compound, space group, system, functional, remark, result, experimental value
CdZnS2, P-4m2, on the lattice of CdZnSe2, DFT-PBEsol, -, hole conductivity effective mass (directional harmonic mean) 0.271 m_0, -
NiB, Cmcm, -, DFT-r2SCAN, -, lowest q = 0 optical phonon frequency ν_opt (minus sign if imaginary) 204.4 cm^-1, -
HfWC, P3m1, -, WC, -, average DOS within approximately ±0.2 eV of the Fermi level 0.355 states/eV per atom; mean carrier speed at the Fermi energy 2.270 10⁵ m/s, -
hexagonal LiIr, "P-6m2, No. 187", -, DFT-PBEsol, without LO-TO splitting, highest-frequency Γ mode without LO–TO splitting 453 cm^-1, -
hexagonal LaIn2, "P63/mmc, No. 194", on the lattice of SrIn2, PW91, -, average DOS within approximately ±0.2 eV of the Fermi level 0.697 states/eV per atom, -
rhombohedral CdSeO3 (cadmium selenite), "R-3c, No. 167", -, DFT (LDA), -, average DOS within approximately ±0.2 eV of the Fermi level 0.613 states/eV per atom, -
trigonal SrAlSiH, "P3m1, No. 156", -0.75% biaxial strain in the (0001) plane, DFT-PBEsol, -, unit cell dimension a 4.172 Å; c-axis length 4.818 Å; ρ_calc 3.285 g/cm³; avg. NN distance r_NN 2.105 Å; smallest first-neighbour distance of aluminum 1.761 Å; longest Al–X distance (X = first-shell neighbor) 1.761 Å, "unstrained SrAlSiH (P3m1): a = 4.214, c = 4.952 Å (powder)"
YZr3B8, P6/mmm, -, DFT-PBEsol, -, theoretical band gap E_g 0.00 eV, -
cubic TaNbSi2, "Fm-3m, No. 225", -, DFT-PBE, -, average DOS within approximately ±0.2 eV of the Fermi level 0.796 states/eV per atom; mean carrier speed at the Fermi energy 4.703 10⁵ m/s, -
zinc-blende cadmium sulphide, -, at 4 GPa, DFT-PBEsol, without LO-TO splitting, highest-frequency Γ mode without LO–TO splitting 259 cm^-1, "CdS (F-43m): highest zone-centre phonon = 246 cm⁻¹ (film, 4.1 nm, 100 K, in situ resonant Raman)"
cubic CdO (cadmium oxide), "Fm-3m, No. 225", +0.75% biaxial strain in the (111) plane, DFT-PBE, doubtful, average DOS within approximately ±0.2 eV of the Fermi level 0.040 states/eV per atom, -
AlBP2, P-4m2, -, DFT-r2SCAN, -, volume 15.9 A^3/atom, -